crystal & space group & system & experimental value & method & remark & result \\
\hline
GeBi2Te4 & R3m & isolated sheet, 1L nanosheet & bulk GeBi2Te4 (R-3m): band gap = 0.2 eV & hybrid DFT (HSE06) & doubtful: the step to a band edge, which was taken from another method's bands, may not hold here & calculated band gap 0.63 eV \\
InGaSb2 & Cm & (010) surface, 11.6 Å film & - & DFT (PBEsol) & doubtful: it includes the strain energy of another functional's geometry & surface energy 0.44 J/m² \\